crystal	space group	case	observed	functional	remark	result
trigonal BaMg2Cl6	P-31m	-	-	G0W0@r2SCAN	-	computed E_g (G0W0) 8.68 eV
Bi2ZnO5	Pbca	-	-	HSE06 with spin-orbit coupling	-	computed bandgap 1.41 eV
RuO4	P-43n	O vacancy	-	r2SCAN+rVV10, against HSE06's band edges	-	donor ionisation energy (E_C − E_D) 0.87 eV; min(E_T − E_V, E_C − E_T) for the deepest defect level 0.87 eV
MnCoAl2	P4/mmm	(102) surface	-	RPBE	-	E_ad of H using RPBE -0.51 eV; E_ad of S using RPBE -1.84 eV; RPBE adsorption energy of H relative to that of S 1.33 eV
triclinic Ag8Ga7AlO16	P1	-	-	r2SCANh	-	volume 13.4 Å3/atom
tetragonal germanium disulfide (GeS2)	I-42d	-	GeS2 (phase not stated): band gap 3.4 eV	HSE06	-	computed bandgap 3.79 eV
ZrNi4Ge2	P42/mnm	(301) surface, no spin	-	r²SCAN	-	surface energy 2.00 J m-2
trigonal Tb2NCl2	P-3m1	-	-	vdW-DF3-opt2	-	volume 20.4 Å3/atom
Tb16PdP15	Im-3m	(100) surface	-	r²SCAN	-	surface energy 0.84 J m-2
CdZn4Te4Se	Imm2	W on Cd's site	-	the study of a defect (r2SCAN+rVV10, against HSE06's band edges)	-	ΔE_f of the defect at midgap under optimal growth conditions for its formation 3.76 eV; defect formation energy at mid-gap on the lowest-energy site under the most favorable growth conditions 3.76 eV
K2C2O4	Pbam	-	volume 14.35 Å³/atom (diffraction)	r²SCAN	-	volume 14.2 Å3/atom
(100)-oriented tetragonal CoSi4 surface	I4/mmm	no spin	-	r²SCAN	-	work function φ 4.74 eV
Lu6WO12	R-3	-	-	r²SCAN	-	G 75 GPa; modulus of elasticity 196 GPa
monoclinic Ca3MoO6	P21/c	-	-	r²SCAN	-	G 68 GPa; modulus of elasticity 173 GPa
(31-1)-oriented monoclinic Tb2Pt9Ge3 surface	C2/c	-	-	r²SCAN	-	surface energy 1.49 J m-2
trigonal YSc2N3	P-3m1	-	-	r²SCAN	-	volume 12.5 Å3/atom
CaMg7Zn16As16	C2/m	-	-	B3LYP	-	volume 20.4 Å3/atom
cubic ordered Mg0.75Hg0.25Te	P-43m	point defect P(i)	-	the study of a defect (r2SCAN+rVV10, against HSE06's band edges, with one trapped carrier's self-interaction removed)	-	ΔE_f of the defect at midgap under optimal growth conditions for its formation 2.33 eV; energy to form the interstitial from its elemental reservoir at a mid-gap Fermi level 2.32 eV
YBiS3	P21/m	-	-	r2SCAN+rVV10	-	total magnetic moment per atom 0.00 μ_B/atom
MgZn2-type Cu2Cd	-	-	-	r²SCAN	-	bulk elastic modulus 118 GPa
La2CoO4	P42/ncm	-	La2CoO4 (phase not stated): ordered moment 2.9 μB (single crystal, for Co, same in both magnetic phases, not corrected for zero-point reduction, neutron diffraction)	r²SCAN	-	maximum local magnetic moment 2.38 μ_B; μ_0M_s 0.00 T; energy of the lowest non-ferromagnetic order relative to the ferromagnetic state -101 meV per magnetic atom
orthorhombic Ba4Sb4Se11	Pnnm	-	-	HSE06	-	computed smallest direct band-gap energy E_g,dir 1.70 eV; computed energy gap including spin-orbit interaction 1.63 eV
triclinic Bi3Ge6WO18	P1	-	-	HSE06	-	computed bandgap 2.67 eV
monoclinic SrBi2O4	C2/m	point defect La(Sr)	-	a hydrogen-like model (on r2SCAN+rVV10's band mass)	a hydrogen-like estimate	depth of the defect donor level from the conduction band edge (HSE06 hybrid functional) 0.03 eV; HSE06 ionization energy of the deepest defect level, measured from the nearer band edge 0.03 eV
(10-10)-oriented hexagonal Sc4SiN3 surface	P63/mmc	-	-	r²SCAN	-	surface energy 1.48 J m-2
orthorhombic Ti7Sn3O20	Cmmm	point defect Co(Sn)	-	the study of a defect (r2SCAN, against HSE06's band edges)	-	ΔE_f of the defect at midgap under optimal growth conditions for its formation 0.77 eV
monoclinic Lu4Ni2PbGe4	C2/m	-	-	r²SCAN	-	volumetric mass density 10.39 g/cm3; energy relative to competing phases 43 meV per atom; cohesive energy 4.82 eV/atom; density of states at the Fermi level 0.37 per eV per atom
SrMg11Pt	C2/m	-	-	r²SCAN	-	volumetric mass density 3.05 g/cm3; energy relative to competing phases 35 meV per atom; cohesive energy 2.22 eV/atom; density of states at the Fermi level 0.54 per eV per atom
tetragonal MgNiO2	P4/mmm	-	-	r2SCAN+U	-	total magnetic moment per atom 0.00 μ_B/atom
orthorhombic (NO2)7Sb8(PO2)F48	Immm	-	-	optB86b-vdW	-	formation energy from the elements -1.72 eV/atom
tetragonal AgCuCdGeSe4	I-4	point defect H(i)	-	the study of a defect (r2SCAN, against HSE06's band edges)	-	ΔE_f of the defect at midgap under optimal growth conditions for its formation 1.33 eV
rhombohedral Th2C	R-3m	-	-	r2SCAN+rVV10	-	maximum local magnetic moment 0.04 μ_B; μ_0M_s 0.02 T; abs((N_↑ − N_↓)/(N_↑ + N_↓)) at E_F 9 %